Task: estimate the PBEsol result for Cu₃Au₂Ba (No. 191).
Answer: formation enthalpy -0.21 eV/atom

Q: What does PBEsol give for LiBrF₄ (No. 82)?
A: The ε(0) is 4.7.

Task: estimate the r2SCAN result for ZnSr₅O₆ (No. 12).
Answer: crystal density 5.167 g/cm3, average nearest-neighbor distance 2.370 Å, lattice parameter a 6.118 Å, lattice constant b 10.83 Å, unit cell dimension c 6.107 Å and ∠(a, c) of the conventional cell 107.8 °

Q: What does optB88-vdW give for Al₄InAs₂Sb₃ (No. 8) (remark: doubtful: it includes the strain energy of another functional's geometry)?
A: The formation enthalpy is -0.33 eV/atom.

Task: estimate the HSE06 result for BeSrBaAs₂ (No. 8).
Answer: V/N 28.7 Å³/atom

When unstrained Au (Fm-3m) is measured, the plasma energy is 8.7 eV, the plasma energy is 9.03 eV (Drude fit by eye to infrared optical constants) and the plasma energy is 9.1 eV (Drude plasma energy).
Task: estimate the PBEsol result for Au (Fm-3m) (-1.5% biaxial strain in the (111) plane).
Answer: DOS within ~0.2 eV of EF 0.282 states/eV per atom, mean Fermi speed 13.44 10⁵ m/s, orientationally averaged unscreened plasma frequency 8.961 eV, ħω_p,ab 9.015 eV, ωp ∥ c 8.850 eV and orientationally averaged ρλ figure of merit 8.335 10⁻¹⁶ Ω m²

Q: What does MS-PBEl give for Zn₃AsI₃ (No. 6)?
A: The electron effective mass is 0.16 m_e.

Q: What does PET-OMAD-S (machine-learned potential) give for HgZnAu₂Cs₂Te₄ (No. 21)?
A: The V/N is 34.9 Å³/atom.

Task: estimate the LDA result for BiSb₃Te₄I₄ (No. 156).
Answer: electron effective mass 0.87 m_e

Q: What does rVV10 give for VSnS2Te2 (P3m1)?
A: The DOS within ~0.2 eV of EF is 0.439 states/eV per atom, the spin polarization ratio near the Fermi energy is 48.22 %, the isotropic shear modulus μ (Hill approximation) is 15.91 GPa, the Young's modulus (Voigt–Reuss–Hill average) is 41.30 GPa, the single-crystal elastic constant C11 is 81.47 GPa and the single-crystal elastic constant C12 is 35.08 GPa.

Q: What does HISS give for V5Cr (P4/mmm)?
A: The theoretical energy gap is 0.00 eV.

Task: estimate the PBEsol result for BaSrW2O8 (I-4).
Answer: optical anisotropy Δn (ne − no) 0.008